First-principles data

crystal; symmetry; case; functional; result; experiment
GeTe; Fm-3m; lattice fixed to that of MnTe; DFT (PBEsol); "density of states at the Fermi level 0.143 states/eV per atom; Voigt–Reuss–Hill shear modulus 49.22 GPa; Hill Young's modulus EH 127.7 GPa; elastic stiffness c11 294.6 GPa; elastic stiffness c12 9.59 GPa; elastic stiffness c44 19.49 GPa"; unstrained GeTe (R3m): shear modulus 20 GPa (resonant ultrasound spectroscopy at room temperature), Young's modulus 50.9 GPa (resonant ultrasound spectroscopy at room temperature)
Al3YN4; Cmmm; +3% (001) biaxial strain; PBE0@PBE; calculated energy band gap 3.66 eV; -